{"compound": "AgBr3Rb2", "space_group": "Pnma", "system": "neutral Ag vacancy (V_Ag), 48-atom supercell, referenced to the pure elements", "method": "DFT (PBEsol)", "formation enthalpy [eV]": 1.3}
{"compound": "MgPd4Sc2Sn", "space_group": "R-3m", "system": "(11-20) surface, thickness t = 9.1 Å", "method": "WC", "remark": "doubtful: it includes the strain energy of another functional's geometry", "surface energy γ [J/m2]": 1.4}
{"compound": "ordered Sc4AsSe0.5S2.5", "space_group": "Immm", "method": "DFT (PBEsol)", "heat of formation [eV/atom]": -1.8}
{"compound": "tetragonal chromium monoboride", "system": "(100) surface, thickness t = 4.3 Å", "method": "DFT (PBEsol)", "mean NN distance [Å]": 1.922, "film thickness (nucleus to nucleus) [Å]": 2.893, "smallest interatomic separation [Å]": 1.716}
{"compound": "AuCu5", "space_group": "P-62m", "system": "(10-10) surface, thickness t = 11.7 Å", "method": "r2SCAN meta-GGA", "surface energy γ [J/m2]": 1.6}
{"compound": "AgMg5Zn2", "space_group": "I4/mcm", "method": "PET-OMat-S (machine-learned potential)", "heat of formation [eV/atom]": -0.1}
{"compound": "CoCuSnBi", "space_group": "P3m1", "system": "(11-20) surface, 8.1 Å film", "method": "BEEF-vdW", "electronic DOS in a window of about ±0.2 eV centered on the Fermi energy [states/eV per atom]": 0.884}
{"compound": "wurtz-kesterite GeLi2Se4Zn", "system": "S substitutional on Se (S_Se) (site 3 of 4), 1 out of 16", "lab value": "undoped GeLi2Se4Zn (Pc): band gap 2.5 eV (powder, diffuse reflectance)", "method": "r2SCAN meta-GGA", "calculated largest gap near E_F [eV]": 2.323, "calculated occupied-unoccupied gap [eV]": 2.323}
{"compound": "Fe5Pd7", "space_group": "C2/m", "method": "r2SCAN meta-GGA", "volume per atom [Å3/atom]": 14}
{"compound": "CaLa2Pt2", "space_group": "P4/mbm", "system": "(101) surface, 14.4 Å film", "method": "r²SCAN+SOC", "WF [eV]": 2.8}
{"compound": "I2La2Sn", "space_group": "P-3m1", "system": "two-dimensional (2D) nanosheet, thickness of 2 layers", "method": "rVV10", "ionization potential [eV]": 4.6}
{"compound": "eitelite C2MgNa2O6", "system": "B substitutional on C (B_C), 1 out of 8", "method": "r2SCAN meta-GGA", "energy of substitution [eV]": -0.8}
{"compound": "AlRh5", "system": "slab cut parallel to the (101) plane, ~11 Å slab cut parallel to {331} of the cubic parent structure, with Co occupying the outermost Rh sites", "method": "DFT (PBEsol)", "mean NN distance [Å]": 2.512, "out-of-plane distance between the outermost atoms [Å]": 9.289, "separation between a replacement atom and the closest atom in the rest of the thin film [Å]": 2.448}
{"compound": "Cl5NiRb2", "space_group": "I4mm", "system": "(100) surface, thickness t = 14.1 Å", "method": "HSE06 hybrid DFT", "electron affinity (EA) [eV]": 5.8}
{"compound": "1T-vanadium(IV) sulfide", "method": "DFT-LDA", "electronic DOS in a window of about ±0.4 eV centered on the Fermi energy [states/eV per atom]": 0.701, "largest local spin magnetic moment μ_spin [μB]": 0.000}
{"compound": "Ag2Ba4Pt", "space_group": "C2/m", "method": "MACE-MPA-0 (machine-learned potential)", "volume per atom [Å3/atom]": 41}
{"compound": "PdTlY", "space_group": "P31m", "method": "HSE06 hybrid DFT", "electronic DOS in a window of about ±0.4 eV centered on the Fermi energy [states/eV per atom]": 0.503}
{"compound": "CsCaI3", "space_group": "Cmcm", "method": "DD-RSH-CAM", "calculated largest gap near E_F [eV]": 5.702, "calculated occupied-unoccupied gap [eV]": 5.702}
{"compound": "Ba2Sr2Cu", "space_group": "P4/mmm", "method": "DFT (PBEsol)", "heat of formation [eV/atom]": 0.0}
{"compound": "CrMoSc2", "space_group": "P4mm", "system": "neutral Cr vacancy (V_Cr), simulation box of 32 atoms", "method": "DFT (PBEsol)", "electronic DOS in a window of about ±0.4 eV centered on the Fermi energy [states/eV per atom]": 1.088}
{"compound": "orthorhombic AISe", "system": "(010) surface, thickness t = 12.8 Å", "lab value": "bulk AgInSe2 (chalcopyrite, I-42d): band gap 1.24 eV", "method": "HSE06 hybrid DFT", "calculated electronic band gap [eV]": 1.7}
{"compound": "Au4CuGa", "space_group": "Cmmm", "method": "AM05", "electronic DOS in a window of about ±0.2 eV centered on the Fermi energy [states/eV per atom]": 0.296}
{"compound": "Cu2RhSe4", "space_group": "P2/m", "system": "neutral Se vacancy (V_Se) (next to 2 Cu, 1 Rh and 1 Se), simulation box of 28 atoms", "method": "r2SCAN meta-GGA", "electronic DOS in a window of about ±0.4 eV centered on the Fermi energy [states/eV per atom]": 0.440}
{"compound": "BaNi2P4", "space_group": "I4/mmm", "method": "PBEsol+DMFT", "maximum PM-phase persistent d-shell moment [μB]": 0.056, "maximum short-time (τ = 0) d-shell moment [μB]": 0.976, "mass enhancement m*/m": 1.145}